First-principles data

Within PBEsol, PbTa2O6 [Pnma] (+1.6% uniaxial strain along [001], other dimensions held) (remark: doubtful) is found to have a harmonic average of the effective mass of holes over crystal directions of 0.937 m0. Within r2SCAN, BaMnF4 [Cmc21] (ferromagnetic (001) sheets with alternating magnetization) is found to have a calculated direct gap Eg,dir of 3.515 eV. Within PBEsol, Cs2YAsSe [P-6m2] (+1.6% uniaxial strain along [11-20]) is found to have a strain energy per atom of 0.125 meV/atom and a σ (uniaxial, tension positive) of 0.067 GPa. Within PET-OMat-S (machine-learned potential), Cr3CoAs4 [P2/m] is found to have a GH of 46.34 GPa and a modulus of elasticity (Hill average) of 119.5 GPa. Within PBE, tetragonal MoO2 (uniaxial [110] strain of -3%, laterally clamped) is found to have a DOS within ~0.2 eV of EF of 0.314 states/eV per atom, a DOS spin polarization near EF of 55.37 %, a largest local spin magnetic moment μ_spin of 1.102 μB, a strain energy per atom of 16.07 meV/atom and a σ (uniaxial, tension positive) of -14.87 GPa. In2AlAsSb2 [Pm] was studied in PBE, where its distance from aluminum to the closest atom in its first coordination shell equals 2.598 angstrom and its distance from Al to its farthest first-shell neighbor equals 2.726 angstrom. Ta3VO8 [P2/m] (+2% isotropic strain within the (001) plane) was studied in PBE, where its DOS within ~0.4 eV of EF equals 0.464 states/eV per atom, its DOS spin polarization near EF equals 33.56 %, its largest local spin magnetic moment μ_spin equals 2.101 μB and its average in-plane stress (tensile positive) equals 4.430 GPa. Within r2SCAN, Li3Ga3NbO8 [R-3m] (remark: doubtful) is found to have a DOS within ~0.4 eV of EF of 0.253 states/eV per atom. Experiment gives RhSb3 (Im-3) a formation enthalpy of -135.2 kJ/mol (powder, high-temperature direct synthesis calorimetry). Within PET-OMat-S (machine-learned potential), skutterudite RhSb3 is found to have a formation enthalpy of -0.38 eV per atom. Within PW91, CuAlO2 [R3m] is found to have a formation enthalpy of -1.67 eV per atom. ordered Al0.5Ga0.5PSe4 [C2] was studied in LDA, where its harmonic average of the effective mass of holes over crystal directions equals 0.446 m0. In5AlP6 [P-4m2] was studied in LDA (remark: doubtful: it includes the strain energy of another functional's geometry), where its formation enthalpy equals -0.28 eV per atom. Within r2SCAN, layered perovskite KLaTiO4 (+1.6% isotropic strain within the (001) plane) is found to have a strain energy per atom of 3.602 meV/atom and an average in-plane stress (tensile positive) of 2.650 GPa. ordered In0.625Ga0.375P0.375Sb0.625 [Pm] was studied in r2SCAN, where its formation enthalpy equals -0.23 eV per atom. CoCuRh4O8 [F-43m] (uniaxial [001] strain of -2.25%, laterally clamped) was studied in PBEsol, where its largest local spin magnetic moment μ_spin equals 2.366 μB and its σ (uniaxial, tension positive) equals -5.618 GPa. InGaAlP3 [P3m1] (constrained to the InGaAlAs3 lattice) was studied in PBEsol, where its θD from elastic constants equals 376.4 K. Within LDA, NiCu7In4 [P-3m1] (at 4 GPa) is found to have a DOS within ~0.4 eV of EF of 0.258 states/eV per atom. Ba3ZrTi2O9 [Pmm2] was studied in GLLB-SC, where its calculated energy gap equals 4.25 eV. GaAlAsSb [P3m1] (+3.6% uniaxial strain along [1-100]) was studied in LDA, where its strain energy per atom equals 8.865 meV/atom and its σ (uniaxial, tension positive) equals 3.178 GPa. Measurements on AgInS2 (I-42d) find a volume of 24.16 Å³/atom (diffraction). tetragonal AgInS2 was studied in PBEsol, where its volume per atom equals 23.8 Å^3/atom. Ba3HfTi2O9 [P4mm] was studied in PBE (remark: doubtful), where its harmonic average of the effective mass of holes over crystal directions equals 1.206 m0. LaLuAl2O6 [P-3m1] (+2.25% isotropic strain within the (11-20) plane) was studied in HSE06@PBE, where its calculated direct gap Eg,dir equals 5.387 eV. Within LDA, TaCo [Pm-3m] is found to have a DOS within ~0.4 eV of EF of 1.415 states/eV per atom and a largest local spin magnetic moment μ_spin of 0.255 μB. C36 TaCo2 was studied in MACE-MPA-0 (machine-learned potential), where its formation enthalpy equals -0.22 eV per atom. Within optB86b-vdW, ordered In0.5Ga0.5Se0.5Te0.5 [P-3m1] is found to have a volume per atom of 30.1 Å^3/atom. Within PBEsol, Co5Ni2SiGe3 [P-6m2] (P = 3 GPa) is found to have a DOS within ~0.4 eV of EF of 0.868 states/eV per atom, a DOS spin polarization near EF of -24.09 % and a largest local spin magnetic moment μ_spin of 0.825 μB. Within LDA, ordered Mg0.5Zn0.5Se [P63mc] ((0001) in-plane biaxial strain of +3.6%, no out-of-plane cell relaxation) is found to have an average nearest-neighbor distance of 2.498 angstrom, a distance from selenium to the closest atom in its first coordination shell of 2.449 angstrom and a distance from Se to its farthest first-shell neighbor of 2.601 angstrom. Within rev-vdW-DF2, Ge3C5 [Cm] (P = 6 GPa) is found to have a volume per atom of 11.7 Å^3/atom. As measured, HfTiO4 (orthorhombic alpha-PbO2 type, disordered, Pbcn) has a formation enthalpy of -2034 kJ/mol (powder, 298 K, oxide-melt solution calorimetry with tabulated oxide enthalpies). ordered Hf0.5Ti0.5O2 [P21] was studied in PBE (remark: doubtful: it includes the strain energy of another functional's geometry), where its formation enthalpy equals -3.15 eV per atom. Within LDA, CaBe2Ge2-type SrPt2As2 is found to have a DOS within ~0.2 eV of EF of 0.559 states/eV per atom. Within PBE+U, Ba3MnO5 [I4/mcm] is found to have a cell parameter a of 7.289 angstrom and a unit-cell edge length c of 12.02 angstrom. Within r2SCAN, 1T-TiSe2 (+3% isotropic strain within the (0001) plane) is found to have a DOS within ~0.2 eV of EF of 0.198 states/eV per atom and a Fermi velocity averaged over the Fermi surface of 3.224 10⁵ m/s.